Calculated properties

K2U2NpS6 [C2/m] was studied in r2SCAN+rVV10, where its EFG Vzz (K) equals -1.39 ×10²¹ V/m², its electric field gradient asymmetry η at the potassium nucleus equals 0.05, its magnitude of the K quadrupole coupling constant equals 2.02 MHz and its highest zero-field quadrupole resonance frequency of the K nuclei equals 1.01 MHz.
Al₁₀Ir₂La [No. 63] was studied in DFT (r2SCAN), where its electric field gradient asymmetry η at the lanthanum nucleus equals 0.23, its EFG Vzz (Ir) equals 5.19 ×10²¹ V/m² and its electric field gradient asymmetry η at the iridium nucleus equals 0.50.
Within DFT (r2SCAN), SnCuCe [No. 194] is found to have a spectral position of the reflectivity minimum of 430 nm and a R at the reflectance dip of 34 %.
Measurements on Cd0.75Zn0.25O (alloy, Fm-3m) find an optical gap of 2.8 eV. Within GW (G0W0 from HSE06), ordered Cd₀.₇₅Zn₀.₂₅O [No. 31] is found to have a theoretical E_gap of 2.08 eV.
Within DFT (r2SCAN), InCrRh₂ [No. 139] is found to have an energy above the convex hull of 21 meV per atom.
K6Br5 [C2/m] was studied in r2SCAN+rVV10, where its energy above the convex hull equals 36 meV per atom, its cohesive energy (E_coh) equals 2.94 eV per atom and its ρ_calc equals 2.50 g cm⁻³.
V2O5 [Cc] (at 300 K) was studied in DFT (r2SCAN), where its frequency at 50% cumulative lattice thermal conductivity for 100 nm grains equals 65 1/cm and its frequency at 90% cumulative lattice thermal conductivity for 100 nm grains equals 304 1/cm.
Within r2SCAN+rVV10, SnCu₂BaSeS₃ [No. 1] is found to have a Ba root mean square displacement (1D RMSD) at 0 K of 0.042 Å, a Cu root mean square displacement (1D RMSD) at 0 K of 0.057 Å, a Sn root mean square displacement (1D RMSD) at 0 K of 0.040 Å, a Se root mean square displacement (1D RMSD) at 0 K of 0.046 Å and a S root mean square displacement (1D RMSD) at 0 K of 0.055 Å.
Within DFT (r2SCAN), eringaite (calcium scandium silicate) (for T = 300 K) is found to have a third-order force as a percentage of the second-order force for classical thermal displacements of 14, a four-phonon percentage of the total scattering rate of heat-carrying phonons of 4 and a Wigner coherence term as a percentage of total κL of 19.
The 193Ir Mössbauer spectrum of IrNi₂Ba₂ [No. 166] was studied in r2SCAN+rVV10, where its Ir quadrupole splitting equals 2.37 mm/s, its EFG Vzz (Ir) equals 15.4 ×10²¹ V/m² and its electric field gradient asymmetry η at the iridium nucleus equals 0.00.
Within r2SCAN with spin–orbit coupling, RbCmSe₄ [No. 125] is found to have a magnetocrystalline anisotropy coefficient of -0.56 MJ/m³ and an E_MAE of -0.60 meV per magnetic atom.
Within hybrid DFT (HSE06), the random-alloy phase of CdSi(As₁₋ₓPₓ)₂ (x = 0.625) [No. 122] is found to have a theoretical bowing constant of the band gap of 0.30 eV.
Within r2SCAN with spin–orbit coupling, PbC₁₂N₄H₁₀Cl₂ [No. 2] is found to have a conductivity-to-relaxation-time ratio (undoped, most conductive direction, 900 K) of 4.2e-05 ×10¹⁸ per Ω m s, a σ2/τ (undoped, 900 K) of 2.5e-05 ×10¹⁸ per Ω m s and a smallest eigenvalue of the σ/τ tensor at zero doping and 900 K of 2.3e-05 ×10¹⁸ per Ω m s.
Cl on O's site in orthorhombic LaYO3 [Pnma] (site 8d at 0.19 0.57 0.69, in the growth that favours it most) was studied in r2SCAN with HSE06 band edges, where its defect formation energy E^f for a mid-gap Fermi level equals 0.68 eV.
Within DFT (r2SCAN), Al₄AuAg₃Ca₂ [No. 115] is found to have an EFG Vzz (Au) of 2.22 ×10²¹ V/m² and an electric field gradient asymmetry η at the gold nucleus of 0.00.
AuAl₂ (111)/1L MoSe₂ was studied in r2SCAN+rVV10, where its change in vacuum level upon adsorption of the 2D material equals 0.142 eV.
Within HSE06 with spin–orbit coupling, ordered Hg₀.₂₅Cd₀.₇₅S [No. 31] is found to have an intrinsic carrier concentration ni at T = 900 K of 6.4e+14 cm^-3.
Ga₂IrZr₂ [No. 127] was studied in DFT (r2SCAN), where its magnitude of the Ir quadrupole coupling constant equals 295 MHz and its highest zero-field quadrupole resonance frequency of the Ir nuclei equals 147 MHz.
Within DFT (r2SCAN), a 4H-SiC channel with an a-Al₀.₈La₀.₂O₁.₀₉N₀.₂₇ dielectric (remark: a learned potential made the glass) is found to have a volumetric mass density of the gate dielectric of 3.785 g cm⁻³ and an optical permittivity of the dielectric of 3.326.
La8RhIr4 [R-3m] was studied in DFT (r2SCAN), where its EFG Vzz (Rh) equals -0.70 ×10²¹ V/m².
Ir₂TiMg₃ [No. 227] was studied in DFT (r2SCAN), where its EFG Vzz (Ir) equals -7.77 ×10²¹ V/m², its electric field gradient asymmetry η at the iridium nucleus equals 0.00, its magnitude of the Ir quadrupole coupling constant equals 153 MHz and its highest zero-field quadrupole resonance frequency of the Ir nuclei equals 76.6 MHz.
The 189Os Mössbauer spectrum of OsRb₂Cs₃O₆ [No. 12] was studied in DFT (r2SCAN), where its nuclear quadrupole coupling constant of osmium equals 12.25 mm/s, its EFG Vzz (Os) equals 17.2 ×10²¹ V/m² and its electric field gradient asymmetry η at the osmium nucleus equals 0.27.
Within r2SCAN+rVV10, In₂TeS₂ [No. 109] is found to have an rms displacement of In along c at 298 K of 0.135 Å, an rms displacement of In perpendicular to c at 298 K of 0.143 Å, an rms displacement of Te along c at 298 K of 0.141 Å, an rms displacement of Te perpendicular to c at 298 K of 0.187 Å, an rms displacement of S along c at 298 K of 0.130 Å and an rms displacement of S perpendicular to c at 298 K of 0.137 Å.
Within r2SCAN with spin–orbit coupling, MoK₂F₆ [No. 164] is found to have an orbital magnetic moment of molybdenum with spins along c of -0.058 μ_B, an orbital magnetic moment of fluorine with spins along c of 0.002 μ_B, a μ_orb of Mo (spins ∥ a) of -0.147 μ_B and a μ_orb of F (spins ∥ a) of -0.002 μ_B.
Within r2SCAN with spin–orbit coupling, SnPd₈Fe₂ [No. 12] is found to have a Fe orbital magnetic moment (spin quantization axis along b) of 0.055 μ_B and an orbital moment μL of Fe for spins parallel to [0.09 0 1] of 0.059 μ_B.
Within DFT (r2SCAN), ZnSr₃ [No. 123] is found to have a net spin moment of 0.00 μB/atom.
the In₀.₁₂₅Al₀.₆₂₅Ga₀.₂₅N–InₓAl₁₋ₓN (x = 0.1875) heterointerface on a (0001) GaN substrate was studied in HSE06 with spin–orbit coupling (remark: the electron barrier from the first layer into the second missed its lab check), where its theoretical band gap Eg of the second layer equals 3.908 eV.
Within hybrid DFT (HSE06), p-type carriers in Nd₂O₄ [No. 12] is found to have a Seebeck coefficient (1e+18 cm⁻³ doping, 600 K) of 757 μV/K, a Seebeck coefficient (1e+19 cm⁻³ doping, 600 K) of 559 μV/K, a Seebeck coefficient (1e+20 cm⁻³ doping, 600 K) of 363 μV/K and a Seebeck coefficient (1e+21 cm⁻³ doping, 600 K) of 187 μV/K.
orthorhombic yttrium molybdate [No. 60] was studied in DFT (r2SCAN), where its rms displacement u_rms of O along [100] at T = 298 K equals 0.182 Å, its b-axis RMS displacement of O at 298 K equals 0.185 Å and its rms displacement of O along c at 298 K equals 0.178 Å.
InMgBa₆ [No. 139] was studied in DFT (r2SCAN), where its universal anisotropy factor AU equals 0.27.
Within DFT (r2SCAN), ReTaSi [No. 189] is found to have a lowest plasmon energy of 22.07 eV and a width of the energy range where the principal components of Re ε differ in sign of 0.00 eV.
Within DFT (r2SCAN), the 193Ir Mössbauer spectrum of IrCo [No. 51] is found to have an Ir quadrupole splitting of -1.36 mm/s, an EFG Vzz (Ir) of -8.45 ×10²¹ V/m² and an electric field gradient asymmetry η at the iridium nucleus of 0.53.